First-principles data

r2SCAN+rVV10 run on BaAg2GeTe4 [I222] finished: average volume per atom = 32.0 Å^3/atom
r2SCAN meta-GGA run on ZrCuSiAs [P4/nmm, No. 129] finished: average volume per atom = 16.2 Å^3/atom
r2SCAN meta-GGA run on CeFe₄Al₈ [I4/mmm, No. 139] finished: average volume per atom = 14.8 Å^3/atom
r2SCAN+rVV10 run on La₃NiPd [C2/m, No. 12] finished: average volume per atom = 26.6 Å^3/atom
r2SCAN+rVV10 run on ordered CdGe₀.₅Si₀.₅As₂ [I4̄, No. 82] finished: average volume per atom = 24.3 Å^3/atom
r2SCAN+rVV10 run on AgTe3 [Im-3m] finished: average volume per atom = 28.0 Å^3/atom [observed: AgTe3 (R3m): volume = 28.44 Å³/atom (diffraction)]
r2SCAN+U run on sodium metatantalate [C2/m, No. 12] finished: average volume per atom = 13.9 Å^3/atom [observed: NaTaO3 (Pnma): volume = 12.54 Å³/atom (diffraction)]
r2SCAN meta-GGA run on MnP-type ZrTe [Pnma] finished: average volume per atom = 24.9 Å^3/atom [observed: volume = 24.20 Å³/atom (293 K, diffraction)]
r2SCAN meta-GGA run on Cs₃Mo₂N₅ [I4₁, No. 80] finished: average volume per atom = 23.0 Å^3/atom
r2SCAN+U run on RbMoO(PO₄)Cl [P4/nmm, No. 129] finished: average volume per atom = 17.6 Å^3/atom
r2SCANh run on NaBaSbSe₃ [P2₁/c, No. 14] finished: average volume per atom = 30.8 Å^3/atom [observed: volume = 30.18 Å³/atom (296 K, diffraction)]
r2SCAN meta-GGA run on Sc₄Co₇Ge₆ [Im3̄m, No. 229] finished: average volume per atom = 14.0 Å^3/atom
r2SCAN meta-GGA run on ZrNb₃ [Immm, No. 71] finished: average volume per atom = 19.1 Å^3/atom
r2SCAN+rVV10 run on RbCd₄P₃ [P4/mmm, No. 123] finished: average volume per atom = 24.9 Å^3/atom
r2SCAN meta-GGA run on HfW₇ [P4/mmm, No. 123] finished: average volume per atom = 16.4 Å^3/atom
r2SCAN+rVV10 run on Ba₁₂Pd₅Cu [C2/m, No. 12] finished: average volume per atom = 45.3 Å^3/atom
r2SCAN+rVV10 run on hexagonal ZnIn2S4 [P-3m1] finished: average volume per atom = 23.1 Å^3/atom [observed: volume = 22.63 Å³/atom (diffraction)]
DFT (PBEsol) run on ordered TbGe₀.₅Si₀.₅ [Amm2, No. 38] finished: average volume per atom = 21.7 Å^3/atom
r2SCAN meta-GGA run on Lu₂GeO₅ [C2/c, No. 15] finished: average volume per atom = 13.5 Å^3/atom
r2SCAN+rVV10 run on CuAu-ordered In₀.₅Ga₀.₅P [P4̄m2, No. 115] finished: average volume per atom = 22.7 Å^3/atom
r2SCAN meta-GGA run on ScTaN₂ [P6₃/mmc, No. 194] finished: average volume per atom = 10.7 Å^3/atom
r2SCAN meta-GGA run on LiLu4Ge4 [Pnma] finished: average volume per atom = 20.8 Å^3/atom
r2SCAN+U run on Li₇V₅O₁₂ [C2/m, No. 12] finished: average volume per atom = 8.7 Å^3/atom
r2SCAN meta-GGA run on Zr3Te [I-4] finished: average volume per atom = 23.0 Å^3/atom